First-principles data

When monoclinic GeSi3C3Sn [Cm] (ε_[100] = +1%, uniaxial) is calculated with DFT-PBEsol, the longest distance from Si to its first shell of neighbours is 2.003 Å and the mean transverse strain is -0.207 %. When orthorhombic ordered Sn0.5Ge0.25Si0.25 [Pmm2] is calculated with DFT-PBEsol, the volume is 28 Å³ per atom. When trigonal Ta2W3C2N3 [P3m1] is calculated with PET-OMAD-S (machine-learned potential), the shear modulus (Hill average) is 213.0 GPa, the Young's modulus (Hill average) is 532.1 GPa, the elastic constant C11 is 602.9 GPa, the elastic constant C12 is 206.0 GPa, the elastic constant C13 is 204.6 GPa and the elastic constant C33 is 756.0 GPa. We ran SCAN on W2N [I41/amd] (remark: doubtful: it includes the strain energy of another functional's geometry) and found that its formation energy is 0.0 eV per atom. In experiments on W2N (Fm-3m), the formation enthalpy is -17 kcal/mol (298 K). When trigonal ordered Cd0.5Zn0.5Te [P3m1] (P = 6 GPa) is calculated with bond-order (force field), the lowest optical phonon at the zone centre (negative if imaginary) is 61.52 cm⁻¹. When orthorhombic MgSiN2 [Pna21] is calculated with GLLB-SC, the electron effective mass is 0.37 electron masses. We ran DFT (LDA) on greenockite (CdS) and found that its calculated band gap is 0.8 eV. As measured, it has a band gap of 2.5 eV. When trigonal ordered Ga0.5Al0.5N [P3m1] is calculated with PBE+D3(BJ), the volume is 11 Å³ per atom. We ran DFT-PBE on monoclinic Mn2Fe3Ni5 [P2/m] (-3% (001) biaxial strain) and found that its longest distance from Ni to its first shell of neighbours is 2.546 Å and its strain normal to the (001) plane is 1.820 %. We ran PBE+D3(BJ) on KNaLi2Se2 [P4mm] (-2% biaxial strain in the (001) plane) and found that its volume is 21 Å³ per atom. When MgSiAs2 [Pna21] is calculated with HSE03, the calculated band gap is 1.9 eV. Experimentally, MgSiAs2 (I-42d) has an optical gap of 1.83 eV (at an unstated temperature). We ran DFT-PBEsol on orthorhombic Li2PdO2 [Immm] and found that its elastic Debye temperature is 470.6 K. We ran PET-OMat-S (machine-learned potential) on monoclinic TiMoN2 [Cc] and found that its shear modulus (Hill average) is 156.9 GPa, its Young's modulus (Hill average) is 394.0 GPa, its Poisson's ratio (Hill average) is 0.256, its longitudinal speed of sound in a polycrystal is 8.184 km/s, its transverse speed of sound in a polycrystal is 4.689 km/s and its elastic Debye temperature is 719.9 K. We ran DFT-PBE on orthorhombic Sc2Mo2MnGe3 [Ibam] and found that its magnetic moment is 0.3 μB per atom. When orthorhombic YAgS2O8 [Amm2] is calculated with MACE-MPA-0 (machine-learned potential), the volume is 13 Å³ per atom. We ran DFT-PBEsol on a sheet of ZrSSe (+0.5% biaxial strain in its plane) (remark: doubtful) and found that its electron affinity is 5.2 eV. We ran HSE03 on CdTe and found that its calculated smallest direct gap is 1.363 eV. In the lab, CdTe (F-43m) shows a band gap of 1.56 eV (zincblende, 300 K). We ran DFT-PBEsol on CaIn2 [P63/mmc] (+1% biaxial strain in the (10-10) plane) and found that its lattice constant c is 7.714 Å, its density is 5.621 g/cm³, its mean distance to the nearest neighbour is 3.007 Å, its shortest distance from Ca to its first shell of neighbours is 3.214 Å, its longest distance from Ca to its first shell of neighbours is 3.857 Å and its strain normal to the (10-10) plane is -0.596 %. As measured, unstrained CaIn2 (CaIn2 type, P63/mmc) has a = 4.9, c = 7.75 Å. We ran DFT-PBEsol on cubic perovskite SrNbO3 [Pm-3m] and found that its lattice constant a is 4.018 Å, its density is 5.850 g/cm³, its mean distance to the nearest neighbour is 2.175 Å and its shortest distance from Nb to another atom is 2.009 Å. Experiment gives SrNbO3 (Pm-3m) a = 4.02 Å (cubic perovskite). We ran DFT-PBE on CsNiP3O9 [R3] and found that its density is 3.077 g/cm³, its mean distance to the nearest neighbour is 1.680 Å, its lattice constant a is 10.34 Å, its lattice constant c is 7.493 Å and its mean distance from the Cs site to its 9 nearest neighbours is 3.187 Å. When trigonal ordered In0.25Ga0.75Te0.25Se0.75 [P3m1] (-2.4% (0001) biaxial strain, out-of-plane dimension fixed) is calculated with PBE+D3(BJ), the mean distance to the nearest neighbour is 2.535 Å, the shortest distance from Se to its first shell of neighbours is 2.487 Å and the longest distance from Se to its first shell of neighbours is 2.615 Å. We ran DFT (LDA) on monoclinic ordered Ga0.5In0.5BN2 [Cm] (remark: doubtful: it includes the strain energy of another functional's geometry) and found that its formation energy is -0.5 eV per atom. We ran AM05 on LiBiO3 [R-3c] and found that its volume is 12 Å³ per atom. We ran PET-OMat-S (machine-learned potential) on a sheet of NbTeSe and found that its mean in-plane Young's modulus of the sheet is 38.56 N/m. When HgTiO3 [R-3c] (+2% uniaxial strain along [1-100], other dimensions held) is calculated with DFT-PBEsol, the calculated band gap is 1.3 eV. When tetragonal K2PtH4 [I4/mmm] (ε_[100] = -2.4%, uniaxial) is calculated with HSE06@PBE, the calculated band gap is 3.8 eV. We ran rigid-ion Morse (force field) on α-PbO2-type GeO2 and found that its energy relative to the P3221 structure is 10.07 meV/atom. We ran r2SCAN+D3(BJ) on trigonal TiSn2SSe5 [P3m1] (ε_[11-20] = -1.5%, uniaxial) and found that its lattice constant a is 3.711 Å, its lattice constant c is 18.40 Å, its density is 5.441 g/cm³, its longest distance from Se to its first shell of neighbours is 2.687 Å and its mean transverse strain is 0.377 %. When trigonal ordered In0.5Al0.5N [P3m1] (+1.5% (0001) biaxial strain, out-of-plane dimension fixed) is calculated with r2SCAN+D3(BJ), the electron effective mass is 0.17 electron masses. When hexagonal WSnSe4 [P-6m2] is calculated with rev-vdW-DF2, the lattice constant a is 3.515 Å, the lattice constant c is 12.94 Å, the density is 7.421 g/cm³ and the mean distance to the nearest neighbour is 2.657 Å. We ran DFT-PBEsol on trigonal ordered In0.5Al0.5Sb [P3m1] (-1.5% (0001) biaxial strain) and found that its strain normal to the (0001) plane is 0.905 %. We ran GFN1-xTB (tight binding) on InAlP2 [R3m] (at 8 GPa) and found that its volume is 22 Å³ per atom.